Mo2WO9 (space group P-3m1, trigonal), pressure: 7.5 GPa | PET-OMat-S (machine-learned potential) | volume per atom: 14 A^3/atom
Tl3NbS2Se2 (space group Fmm2, orthorhombic), -2.4% (001) biaxial strain | PBEsol | lattice parameter along the a axis: 10.21 Å | lattice constant b: 10.97 Å | cell parameter along the c axis: 7.844 Å | ρ: 7.020 g cm⁻³ | average nearest-neighbor distance ⟨dNN⟩: 2.582 Å | shortest Tl nearest-neighbour distance: 3.002 Å
MgEu (space group Pm-3m) | PBE | net magnetic moment μ: 3.6 μB per atom
CsRbPtCl3Br3 (space group R3m, rhombohedral) | r²SCAN | bulk modulus B0: 13 GPa
In4Al2P5As (space group Pmm2), on the lattice of Ga4Al2P5As | PBE | calculated electronic band gap: 1.2 eV
FePtPdNi (space group Pmmm, orthorhombic), +2% uniaxial strain parallel to [010] | LDA | calculated electronic band gap: 0.0 eV
BiSbSe3, sheet, +2.4% biaxial strain in its plane | PET-MAD-S 1.6+D3(BJ) (machine-learned potential) | lowest ω_opt(Γ) (< 0 if imaginary): 40.63 cm^-1
InGa2AlO6 (space group Cm, monoclinic), +2% [001] uniaxial strain, lateral dimensions fixed | PBE | average nearest-neighbor distance ⟨dNN⟩: 1.913 Å | shortest Ga nearest-neighbour distance: 1.858 Å | maximum first-shell bond length around gallium: 1.933 Å
Tl2SrPbI6 (space group C2/m, monoclinic), -1.5% (001) biaxial strain | PET-MAD-S 1.6 (machine-learned potential) | volume per atom: 42 A^3/atom
C15 ZrV2 (space group Fd-3m) | PBE | volume per atom: 17 A^3/atom [experiment: volume 17.01 Å³/atom (diffraction)]
K2TaNbO6 (space group P4/mmm, tetragonal), under +1.8% shear between [001] and [100] | PBE (remark: doubtful) | effective mass of electrons: 0.39 m_0
GeSiO4 (space group Imm2), at 2.5 GPa | PBE | volume per atom: 18 A^3/atom